First-principles data

[AM05] Ti2Cr [Cmcm, no. 63]: V/N = 14.5 Å3/atom
[DFT-PBEsol] Ta2O5 [Cmmm, no. 65], (100) biaxial strain, ε = +3.6%: V/N = 14.4 Å3/atom; vs experimental value: unstrained Ta2O5 (Pmmm): volume 12.73 Å³/atom (diffraction)
[DFT-PBEsol] Ti2NbSi2 [P4/mbm]: V/N = 15.0 Å3/atom
[DFT-r2SCAN] Ba2Au2Sn [Immm, no. 71], (100) biaxial strain, ε = -3%: V/N = 29.6 Å3/atom
[PBEsol+D3(BJ)] C5N4 [R3c, no. 161]: V/N = 13.6 Å3/atom
[vdW-DF-C09] Ag2CdGeSeTe3 [Cm]: V/N = 30.6 Å3/atom
[DFT-HSE06] Hf2SnSiO8 [Cmm2, no. 35]: V/N = 11.1 Å3/atom
[PET-MAD-S 1.6 (machine-learned potential)] La2Sc2Sn2N [I4/mmm, no. 139]: V/N = 24.8 Å3/atom